DFT results

compound; space group; case; theory; result; experimental value
V8W3Al; R3m; -; DFT-r2SCAN; resistivity × MFP, worst axis 15.8 ×10⁻¹⁶ Ω m²; -
Nb2CSe2; No. 166; -; r2SCAN+rVV10; bulk modulus B_0 68 GPa; -
NaSn2SbBr8; P2/m; -; DFT-HSE06; theoretical E_g 2.04 eV; -
BaIn2P2; No. 14; -; DFT-HSE06; "theoretical E_g^dir 1.82 eV; theoretical E_g (with SOC) 1.67 eV"; -
CoIr; C2/m; -; DFT-r2SCAN; magnetic moment per atom 0.00 Bohr magnetons per atom; -
Zr8Pd3Au; P4/mmm; -; DFT-r2SCAN; "spectral reflectance R(λ) at 450 nm 60 %; spectral reflectance R(λ) at 550 nm 60 %; spectral reflectance R(λ) at 633 nm 63 %; spectral reflectance R(λ) at 650 nm 64 %"; -
Au3Sn2Sb2; No. 12; 119Sn Mössbauer spectrum; r2SCAN+rVV10; "Sn isomer shift δ (vs. CaSnO3 or SnO2) 2.47 mm/s; nuclear quadrupole splitting of Sn -0.80 mm/s; electric field gradient (EFG) V_zz at tin nuclei 9.67 ×10²¹ V/m²; η of the EFG at Sn 0.08"; -
Pd6Al5; Immm; -; DFT-r2SCAN; "interband imaginary permittivity ε″ at 0.5 eV 101; interband imaginary permittivity ε″ at 0.75 eV 54; interband imaginary permittivity ε″ at 1 eV 30; interband imaginary permittivity ε″ at 1.25 eV 17; interband imaginary permittivity ε″ at 1.5 eV 12; interband imaginary permittivity ε″ at 2 eV 7.1"; -
MgIr2B2; I4/mmm; -; DFT-r2SCAN; "electric field gradient (EFG) V_zz at magnesium nuclei -2.43 ×10²¹ V/m²; η of the EFG at Mg 0.00; abs(C_Q) for Mg 11.7 MHz; highest pure quadrupole resonance frequency of magnesium 3.51 MHz; electric field gradient (EFG) V_zz at boron nuclei -0.74 ×10²¹ V/m²; η of the EFG at B 0.00"; -
Mn3Cr3Ti2O16; P1; -; r2SCAN+U; enthalpy of formation -2.19 eV per atom; -
Sn(OH)Cl3·3H2O; P21/c; -; r2SCAN+rVV10; average volume per atom 12.3 A^3/atom; volume 13.15 Å³/atom (diffraction)
Cu9Ta16O48; No. 69; -; DFT-HSE06; theoretical E_g 0.00 eV; -